{"compound": "Y2C electride", "system": "(10-17)-oriented surface", "method": "r²SCAN+D4", "work function φ [eV]": 2.86, "lab value": "Y2C (R-3m): work function 2.9 eV (polycrystal, photoelectron spectroscopy)"}
{"compound": "strontianite (SrCO3)", "space_group": "Pnma", "method": "r²SCAN", "magnetization M [μB/atom]": 0.00}
{"compound": "Dy4HgSe2", "space_group": "I4/mmm", "method": "r²SCAN+rVV10", "remark": "4f levels left out", "theoretical bandgap [eV]": 0.00}
{"compound": "TiMo3As4", "space_group": "Pm", "method": "r²SCAN", "cell volume per atom [Å^3/atom]": 16.5}
{"compound": "TmTe5", "space_group": "Cmcm", "method": "r²SCAN+rVV10", "elongation of the equilibrium crystal habit": 1.34, "flatness of the equilibrium crystal habit": 2.19, "fraction of the Wulff shape covered by the predominant {hkl} family [%]": 45, "mean surface energy of the equilibrium morphology [J m⁻²]": 0.26, "E_f of a 5 nm nanoparticle [eV per atom]": -0.518, "sphericity of the Wulff shape": 0.79}
{"compound": "TmBiTe3", "space_group": "R3m", "system": "(11-20)-oriented surface", "method": "RPBE", "H2O adsorption energy (RPBE) [eV]": -0.98}
{"compound": "Ti53CdC27N27", "space_group": "P1", "method": "r²SCAN", "formation energy [eV per atom]": -1.44}
{"compound": "InGeTe3", "space_group": "P-31m", "system": "atoms: as cut", "method": "G0W0 from r²SCAN", "theoretical G0W0 band gap [eV]": 1.15}
{"compound": "V2O5", "space_group": "Pnma", "system": "Li interstitial", "method": "the study of a defect in HSE06 (with r²SCAN+rVV10's lattice and size correction)", "donor ionisation energy E_C − E_D calculated with HSE06 [eV]": 0.83, "deepest defect transition level measured from the nearer of the VBM and CBM (HSE06) [eV]": 0.83}
{"compound": "K2SiS3", "space_group": "C2/m", "method": "HSE06", "formation energy [eV per atom]": -1.23}
{"compound": "V3AsTe3", "space_group": "P6_3/m", "system": "NM calculation", "method": "r²SCAN", "crystallographic density D_x [g/cm³]": 6.61, "cohesive energy (E_coh) [eV per atom]": 3.81, "density of states at the Fermi energy [per eV per atom]": 0.736}
{"compound": "zinc-blende ZnSe", "space_group": "F-43m", "system": "interstitial S", "method": "the study of a defect (r²SCAN, against HSE06's band edges)", "mid-gap defect formation energy in the most favourable chemical-potential limit [eV]": 2.40, "ΔE_f of the interstitial (E_F at mid-gap, μ of the pure element) [eV]": 2.14}
{"compound": "AgAlSeS", "space_group": "Cc", "system": "(110) surface", "method": "r²SCAN", "surface energy per unit area [J m⁻²]": 0.44}
{"compound": "ScAsTe", "space_group": "Pnma", "system": "(102) surface", "method": "r²SCAN+rVV10", "remark": "may be polar", "surface energy per unit area [J m⁻²]": 0.79}
{"compound": "LuY2O2Se2Br", "space_group": "I4mm", "system": "(118)-oriented surface", "method": "r²SCAN", "surface energy per unit area [J m⁻²]": 0.83}
{"compound": "Zr2CuSb3", "space_group": "P-4m2", "method": "PBEsol", "modulus of rigidity (G) [GPa]": 51, "E [GPa]": 130}
{"compound": "Cs2Li2TiO4", "space_group": "P-1", "method": "r²SCAN", "crystallographic density D_x [g/cm³]": 4.24, "E_hull (compound itself excluded from the hull) [meV atom⁻¹]": -14, "cohesive energy (E_coh) [eV per atom]": 4.71}
{"compound": "Fe3B2", "space_group": "P4/mbm", "system": "(201)-oriented surface", "method": "RPBE", "RPBE adsorption energy of O [eV]": -0.772}
{"compound": "Ho2HgO4", "space_group": "C2/m", "system": "(20-1)-oriented surface", "method": "r²SCAN", "remark": "4f levels left out", "semi-local DFT ionization potential (IP) [eV]": 6.24, "semi-local DFT electron affinity (EA) [eV]": 3.36}
{"compound": "As2S3", "space_group": "P2_1/c", "system": "(010)-oriented surface", "method": "r²SCAN+rVV10", "semi-local DFT electron affinity (EA) [eV]": 3.90, "semi-local DFT ionization potential (IP) [eV]": 5.80}
{"compound": "ScTi2Rh2", "space_group": "I4/mmm", "method": "r²SCAN", "B_0 [GPa]": 140}
{"compound": "Sr2CuTeO6", "space_group": "I4/m", "system": "(110)-oriented surface, against: InP", "method": "band alignment (HSE06, as a correction to r²SCAN+rVV10)", "remark": "about 1.0 eV more on a face of like energy", "valence-band discontinuity ΔE_v seen by holes from InP (HSE06 hybrid functional) [eV]": -0.37, "HSE06 limiting barrier height for carriers from InP [eV]": -0.37}
{"compound": "chalcopyrite AgAlSe2", "space_group": "I-42d", "method": "HSE06", "theoretical smallest direct gap [eV]": 2.30, "theoretical band-gap energy (incl. SOC) [eV]": 2.25, "crystallographic density D_x [g/cm³]": 4.90, "E_hull (compound itself excluded from the hull) [meV atom⁻¹]": -75, "lab value": "band gap 2.55 eV, band gap 2.7 eV (powder, diffuse reflectance), density 5.07 g/cm³ (chalcopyrite, X-ray)"}
{"compound": "BaZn(BO3)F", "space_group": "P-6", "method": "HSE06", "magnetization M [μB/atom]": 0.00}
{"compound": "MnFe6Co5", "space_group": "Cmmm", "system": "(110) surface", "method": "r²SCAN", "surface energy per unit area [J m⁻²]": 2.63}
{"compound": "Co2MnSb", "space_group": "P4/mmm", "method": "r²SCAN", "B_0 [GPa]": 172}
{"compound": "Hf(CN2)2", "space_group": "Pbcn", "method": "r²SCAN", "theoretical bandgap [eV]": 3.08}
{"compound": "Y3MoO6", "space_group": "R-3", "method": "HSE06", "formation energy [eV per atom]": -3.21}
{"compound": "LaScSe3", "space_group": "Pnma", "method": "HSEsol", "theoretical smallest direct gap [eV]": 0.50, "theoretical band-gap energy (incl. SOC) [eV]": 0.44, "crystallographic density D_x [g/cm³]": 5.90, "E_hull (compound itself excluded from the hull) [meV atom⁻¹]": 16}
{"compound": "AlSn16(BF4)7F28", "space_group": "Cm", "system": "(001)-oriented surface", "method": "r²SCAN+rVV10", "surface energy per unit area [J m⁻²]": 0.17}
{"compound": "Rb2CuTaS4", "space_group": "Fddd", "method": "derived from HSE06, and from the study of self-trapping (r²SCAN+rVV10, with the carrier's self-interaction removed), with any spin-orbit correction", "theoretical bandgap with any SOC correction, minus the depth of the hole polaron level [eV]": 2.93}
{"compound": "MnCo2Ga4", "space_group": "P4/mmm", "system": "(201)-oriented surface", "method": "r²SCAN", "surface energy per unit area [J m⁻²]": 1.57}